Ti2Zn3Si (space group Cmcm, No. 63) was studied in DFT-PBEsol, where its ρ equals 6.22 g cm⁻³ and its electronic DOS g(EF) equals 0.45 per eV per atom.

Within r2SCAN+U+rVV10, Fe2OCl4 (space group C2/m, No. 12) is found to have a ρ of 2.99 g cm⁻³.

ordered Cs0.8Rb0.2Au (space group P4/mmm, No. 123) was studied in DFT (r2SCAN), where its cell volume per atom equals 38 A^3/atom.

Within r2SCAN+U, Cr2VO5 (space group P2/c, No. 13) is found to have a formation energy from the elements of -2.4 eV/atom.

TiGe2N4 (space group Pnma) was studied in DFT (r2SCAN), where its formation energy from the elements equals -0.6 eV/atom.

Ta6WBi (space group Pm-3, No. 200) was studied in DFT (r2SCAN), where its cell volume per atom equals 18 A^3/atom.

Mn2FeSn (space group P4/mmm, No. 123) was studied in DFT (r2SCAN), where its maximum on-site magnetic moment equals 3.69 Bohr magnetons, its saturation magnetization equals 0.00 T, its magnitude of the spin polarisation P at the Fermi energy equals 0.00 % and its energy of the lowest non-ferromagnetic order relative to the ferromagnetic state equals -33 meV per magnetic atom. When Mn2FeSn (alloy, P63/mmc) is measured, the saturation moment per atom is 1.045 μB (5 K, neutron powder diffraction).

TmScS3 (space group R3c, No. 161) was studied in GW (G0W0 from r2SCAN) (remark: 4f levels left out), where its calculated band gap Eg equals 3.6 eV.